{"compound": "YMn₂Co", "space_group": "No. 62", "method": "DFT (r2SCAN)", "net spin moment [Bohr magnetons per atom]": 0.00}
{"compound": "Yb₈CoBi₃N₃", "space_group": "No. 123", "method": "r²SCAN+rVV10", "net spin moment [Bohr magnetons per atom]": 0.06}
{"compound": "LaMn₄Sb₁₂", "space_group": "No. 204", "method": "DFT (r2SCAN)", "net spin moment [Bohr magnetons per atom]": 0.00}
{"compound": "Al₂WO₅", "space_group": "No. 58", "method": "DFT (r2SCAN)", "net spin moment [Bohr magnetons per atom]": 0.00}
{"compound": "Cs₈CrO₅(N₃)₃F", "space_group": "No. 1", "method": "a learned potential, harmonic, on a structure that the potential relaxed and DFT didn't", "lowest Γ-point optical phonon frequency from a machine-learned potential (negative if imaginary) [cm^-1]": 21, "MLIP highest zone-center phonon frequency without the non-analytical correction [cm^-1]": 2080, "lowest cell-doubling zone-boundary phonon frequency (MLIP, imaginary modes shown as negative) [cm^-1]": 9, "frequency of the most unstable phonon mode with a machine-learned interatomic potential (negative, or 0 if all modes are stable) [cm^-1]": 0, "maximum phonon frequency (machine-learning potential) [cm^-1]": 2099, "first moment of the normalised phonon DOS from a machine-learned potential [cm^-1]": 338}
{"compound": "ZrWSe₄", "space_group": "No. 10", "method": "r²SCAN+rVV10", "net spin moment [Bohr magnetons per atom]": 0.00}
{"compound": "ClO2F", "space_group": "P212121", "method": "hybrid DFT (HSE06)", "theoretical bandgap energy [eV]": 5.37}
{"compound": "CaYFeO₄", "space_group": "No. 129", "method": "r²SCAN+U", "B0 [GPa]": 151}
{"compound": "Th2Fe3Si4", "space_group": "Cmcm", "system": "double counting: fixed, bands: pbesol, kelvin: 600", "method": "PBEsol+DMFT at 600 K with a fixed double counting, paramagnetic", "DMFT gap in the paramagnetic phase [eV]": 0.0, "DMFT mass enhancement 1/Z": 1.23, "DMFT Sommerfeld coefficient per mole of formula units [mJ/(mol K²)]": 18.3, "maximum persistent local moment μ_loc (one Cartesian component, paramagnetic DMFT) [μB]": 0.29, "maximum root-mean-square z component of the instantaneous local moment in DMFT [μB]": 1.75}
{"compound": "MgRu", "space_group": "No. 150", "method": "DFT (r2SCAN)", "average volume per atom [A^3/atom]": 15.9}
{"compound": "Pt2GaSe5F", "space_group": "Pmm2", "method": "r²SCAN+rVV10", "enthalpy of formation [eV/atom]": -0.82}
{"compound": "KSrLaTi₂ReO₉", "space_group": "No. 158", "method": "r²SCAN+U", "B0 [GPa]": 193}
{"compound": "Ga2WN4", "space_group": "P3m1", "method": "DFT (r2SCAN)", "average volume per atom [A^3/atom]": 10.5}
{"compound": "Cr₇PdGa₄", "space_group": "No. 123", "method": "DFT (r2SCAN)", "net spin moment [Bohr magnetons per atom]": 0.00}
{"compound": "FeGaB", "space_group": "I41/amd", "method": "DFT (r2SCAN)", "ρ_calc [g/cm3]": 6.90, "energy relative to competing phases [meV/atom]": 31, "cohesive energy per atom [eV/atom]": 4.71, "DOS at the Fermi level [per eV per atom]": 0.26}
{"compound": "NiCr₂ZrO₆", "space_group": "No. 13", "method": "r²SCAN+U", "average volume per atom [A^3/atom]": 10.0}
{"compound": "BiSbOSeS", "space_group": "No. 129", "method": "r²SCAN+rVV10", "enthalpy of formation [eV/atom]": -0.64}
{"compound": "Th2ZrNbSb2", "space_group": "Immm", "method": "DFT (r2SCAN)", "enthalpy of formation [eV/atom]": -0.70}
{"compound": "CaNi₂O₃(O₂)", "space_group": "No. 59", "method": "hybrid DFT (HSE06)", "theoretical minimum direct band gap [eV]": 1.91, "ρ_calc [g/cm3]": 3.86, "energy relative to competing phases [meV/atom]": 149}
{"compound": "AuTaO4", "space_group": "P21/c", "method": "DFT (r2SCAN)", "enthalpy of formation [eV/atom]": -1.73}
{"compound": "LaGa₃O₆", "space_group": "No. 14", "method": "DFT (r2SCAN)", "average volume per atom [A^3/atom]": 11.3}
{"compound": "Zr₃O", "space_group": "No. 52", "method": "DFT (r2SCAN)", "average volume per atom [A^3/atom]": 18.1, "experiment": "Zr3O (R-3c): volume = 17.83 Å³/atom (diffraction)"}
{"compound": "VB₂O₄", "space_group": "No. 15", "system": "double counting: following, bands: r2scan, kelvin: 600", "method": "r²SCAN+DMFT at 600 K", "percentage of magnetic-ion-derived states at the poorer edge of the DMFT gap Eg, reported as 0 if Eg is zero or set by a wide band [%]": 94}
{"compound": "CaSn(CO₃)₂", "space_group": "No. 4", "method": "DFT (r2SCAN)", "enthalpy of formation [eV/atom]": -1.88}
{"compound": "BiSbSe4", "space_group": "R-3m", "method": "r²SCAN+rVV10", "enthalpy of formation [eV/atom]": -0.17}
{"compound": "Mg₂Ga₂PN₅", "space_group": "No. 33", "method": "r²SCAN+rVV10", "ρ_calc [g/cm3]": 4.36, "energy relative to competing phases [meV/atom]": 5, "cohesive energy per atom [eV/atom]": 4.71}
{"compound": "GdIrO₃", "space_group": "No. 148", "method": "DFT (r2SCAN)", "maximum local magnetic moment [μB]": 6.81, "magnetization [T]": 0.00, "E(lowest non-FM order) − E(FM) [meV per magnetic atom]": -2}
{"compound": "MnRu₃Si₄", "space_group": "No. 1", "method": "DFT (r2SCAN)", "enthalpy of formation [eV/atom]": -0.59}
{"compound": "Ag₄Cu₅O₁₀", "space_group": "No. 2", "method": "DFT (r2SCAN)", "net spin moment [Bohr magnetons per atom]": 0.00}
{"compound": "Ba₃WInP₄", "space_group": "No. 14", "method": "DFT (r2SCAN)", "enthalpy of formation [eV/atom]": -0.93}
{"compound": "Zn2PN3", "space_group": "Cmc21", "method": "AFQMC on cohesion (with the RPA's size correction)", "AFQMC atomization energy per atom [eV/atom]": 4.02, "correlation share of E_coh [%]": 51}
{"compound": "Sn2TaO6", "space_group": "C2/c", "method": "r²SCAN+rVV10", "average volume per atom [A^3/atom]": 12.4}